formula & symmetry & case & observed & theory & remark & result \\
\hline
VAl₂ & Cmmm, no. 65 & - & - & LDA & - & density of states within about 0.2 eV of the Fermi level 0.679 states/eV per atom \\
Ti₂GaN & R3m, no. 160 & using the Ti₂AlN cell parameters & - & PBEsol & - & density of states within about 0.2 eV of the Fermi level 0.463 states/eV per atom; mean Fermi velocity 3.302 10⁵ m/s; Drude plasma energy (mean over directions) 3.494 eV; Drude plasma energy (in the basal plane) 3.842 eV; Drude plasma energy (along c) 2.667 eV; resistivity times mean free path, ρλ (mean over directions) 16.05 10⁻¹⁶ Ω m² \\
VAu₃ & I4/mmm, no. 139 & - & - & HSE06 & not the ground state & volume 17 Å³ per atom \\
Sr₂Sc₃InO₈ & Cm, no. 8 & - & - & SevenNet-0 (machine-learned potential) & - & volume 13 Å³ per atom \\
gamma-MoC & P-6m2 & -2% biaxial strain in the (0001) plane & - & PET-OMAD-S (machine-learned potential) & - & volume 10 Å³ per atom \\
PtPdNi₂Si₂ & P3m1, no. 156 & - & - & PET-OMat-S (machine-learned potential) & - & bulk modulus 140 GPa \\
Sn4SeS5 & Pm & - & - & r2SCAN+D3(BJ) & - & density 5.034 g/cm³; mean distance to the nearest neighbour 2.650 Å; lattice constant a 6.712 Å; lattice constant b 3.871 Å; lattice constant c 9.334 Å; β of the conventional cell 103.7 ° \\
NbSiP & P4/nmm, no. 129 & +4.5% shear, axes [001] and [110] & - & OFR2 & - & density of states within about 0.2 eV of the Fermi level 0.192 states/eV per atom; energy relative to the unstrained cell 4.945 meV/atom; shear stress 3.015 GPa \\
HfAuZn4 & P6/mmm & - & - & SevenNet-0 (machine-learned potential) & - & bulk modulus 121 GPa \\
Ga₂GeSe & I4̄2d, no. 122 & - & - & r2SCAN & - & highest zone-centre vibration of the computed cell 296.5 cm⁻¹ \\
BaNi₂Si₂O₇ & I4/mmm, no. 139 & - & - & r2SCAN & not the ground state & volume 10 Å³ per atom \\
ordered Mg₀.₅Zn₀.₅Se & P3m1, no. 156 & - & - & PBEsol & - & longitudinal speed of sound in a polycrystal 4.364 km/s; transverse speed of sound in a polycrystal 2.128 km/s; elastic Debye temperature 245.9 K \\
Ta₅Ru & Cmmm, no. 65 & +1.5% axial strain in the [100] direction & - & PBEsol & - & volume 17 Å³ per atom \\
Sc₃Ni₂Zn & P4/mmm, no. 123 & -2.4% biaxial strain parallel to (100) & - & PET-OMat-S (machine-learned potential) & - & energy relative to the unstrained cell 7.799 meV/atom; mean in-plane stress, positive in tension -3.146 GPa \\
ordered Ba₂PCl₀.₅Br₀.₅ & P2/m, no. 10 & - & - & r2SCAN & - & energy of formation -1.9 eV per atom \\
TiZn₆Rh & Fm3̄m, no. 225 & - & - & r2SCAN & - & density 8.021 g/cm³; mean distance to the nearest neighbour 2.709 Å; lattice constant a 7.661 Å; mean distance from the Zn site to its 12 nearest neighbours 2.709 Å \\
Mg₃MoP₄ & Pmn2₁, no. 31 & - & - & HISS+SOC & - & volume 23 Å³ per atom \\
SrCaMgP₂ & Cmc2₁, no. 36 & - & - & HISS & - & hole mass (harmonic mean over directions) 0.499 m_e \\
Al₂C₃ & C2/m, no. 12 & - & - & PBEsol & doubtful: it relaxed to a cell whose proportions differ from the given one's by over 8% & lowest optical phonon at the zone centre (negative if imaginary) -330.6 cm⁻¹ \\
Nb₂CoAl₈ & P4/mmm, no. 123 & - & - & SCAN & - & density of states within about 0.4 eV of the Fermi level 0.472 states/eV per atom \\
ZnSiF₆ (zinc fluorosilicate) & R3̄, no. 148 & - & - & PBEsol & - & energy of formation -2.9 eV per atom \\
rhombohedral perovskite LaCuO₃ & - & - & - & SCAN & - & density of states within about 0.2 eV of the Fermi level 0.258 states/eV per atom \\
Bi₅SbWO₁₂ & P1, no. 1 & +3% biaxial strain parallel to (010) & - & HSE06 & - & theoretical band gap 3.4 eV \\
Al4SbP3 & P21 & - & - & HSE06 & - & density 3.263 g/cm³; mean distance to the nearest neighbour 2.378 Å; lattice constant a 6.901 Å; lattice constant b 6.895 Å; lattice constant c 6.902 Å; β of the conventional cell 90.26 ° \\
TiCo4Ag3 & I4/mmm & - & - & PBEsol & doubtful & energy of formation 0.3 eV per atom \\
rock-salt CaO & Fm-3m & +2% biaxial strain in the (110) plane & unstrained CaO (Fm-3m): highest zone-centre phonon = 311 cm⁻¹ & PBEsol & without LO-TO splitting & top optical phonon 268 cm⁻¹ \\
Sn₄Ge₂SeTe₅ & P3m1, no. 156 & - & - & PBEsol & - & theoretical band gap 0.2 eV \\
Ru₂Co₂PtNi & P4/mmm, no. 123 & - & - & PET-OMat-S (machine-learned potential) & without LO-TO splitting & top optical phonon 229 cm⁻¹ \\
rocksalt niobium monocarbide & - & +5.4% shear, axes [110] and [001] & unstrained NbC (NaCl type, Fm-3m): band gap = 0 eV (a metal, no gap) & HSE06 & - & theoretical band gap 0.0 eV \\
BaIrF₆ (barium hexafluoroiridate(IV)) & R3̄m, no. 166 & +1.5% (112̄0) biaxial strain, out-of-plane dimension fixed & - & v2-sregTM & - & density of states within about 0.2 eV of the Fermi level 0.758 states/eV per atom; spin polarisation near the Fermi level -99.38 %; largest spin moment on one atom 0.713 μB \\
Ti₂TaN₃ & I4/mmm, no. 139 & - & - & PET-OMAD-S (machine-learned potential) & without LO-TO splitting & top optical phonon 615 cm⁻¹ \\
antifluorite dimagnesium carbide & - & - & - & AK13 & - & theoretical smallest direct gap 1.959 eV \\